{"compound": "β′-AgZn", "system": "(001)-plane biaxial strain: -0.75%", "method": "LAK", "calculated band gap [eV]": 0.0, "experiment": "unstrained AgZn (phase not stated): band gap 0 eV (metallic, no gap)"}
{"compound": "germanium monoselenide (GeSe)", "system": "atomically thin sheet, -3% in-plane biaxial strain", "method": "HSEsol", "remark": "doubtful: the k-points may have missed a band edge, or a crossing of bands", "calculated band gap [eV]": 0.7}
{"compound": "W2S3Te", "space_group": "P3m1, #156", "method": "GW (G0W0 from LDA)", "calculated band gap [eV]": 1.0}
{"compound": "W2MoS6", "system": "atomically thin sheet, -1% in-plane biaxial strain", "method": "GFN1-xTB (tight binding)", "calculated band gap [eV]": 2.0}
{"compound": "Sr2NbInO6", "space_group": "Fm-3m, #225", "system": "at 3 GPa", "method": "HSE06@PBE", "calculated band gap [eV]": 5.7}
{"compound": "CuAlCr4S8", "space_group": "F-43m, #216", "system": "(001)-plane biaxial strain: -0.75%", "method": "r²SCAN", "calculated band gap [eV]": 0.8}
{"compound": "Pb2AlNbO6", "space_group": "P4/mmm", "method": "PBEsol", "calculated band gap [eV]": 0.8}
{"compound": "WMoSe4", "space_group": "Pmmn, #59", "system": "-0.5% [010] uniaxial strain", "method": "HSE06+D3(BJ)-ATM", "calculated band gap [eV]": 1.2, "experiment": "Mo0.5W0.5Se2 (monolayer, P63/mmc): optical gap 1.57 eV (monolayer, 300 K, photoluminescence)"}
{"compound": "Pb2SeTe", "space_group": "R-3m, #166", "method": "HSE06", "calculated band gap [eV]": 0.8, "experiment": "PbSe0.5Te0.5 (alloy, Fm-3m): band gap 0.3 eV (300 K, optical gap)"}
{"compound": "2H-aluminum nitride", "system": "applied [1-100]–[0001] shear of +1.12%", "method": "HSE06@PBE", "calculated band gap [eV]": 5.5, "experiment": "unstrained AlN (2H, P63mc): band gap 6.2 eV (direct)"}
{"compound": "B4N2AsP", "space_group": "P1, #1", "system": "+2% [001] uniaxial strain", "method": "r2SCAN+rVV10", "calculated band gap [eV]": 0.0}
{"compound": "TiMoN2", "space_group": "P6_3/mmc, #194", "method": "PBE", "calculated band gap [eV]": 0.0}
{"compound": "hafnium disulphide (HfS2)", "system": "atomically thin sheet, +1.5% in-plane biaxial strain", "method": "HSE06", "calculated band gap [eV]": 2.2}
{"compound": "InGaScAlO6", "space_group": "Cm", "method": "PBEsol", "calculated band gap [eV]": 2.5}
{"compound": "ZrTi6N7", "space_group": "C2/m, #12", "system": "(001)-plane biaxial strain: -0.8%", "method": "PBEsol", "calculated band gap [eV]": 0.0}
{"compound": "InFeNP", "space_group": "Pmm2", "system": "+3% biaxial strain in the (001) plane, other dimensions held", "method": "rev-vdW-DF2", "calculated band gap [eV]": 0.0}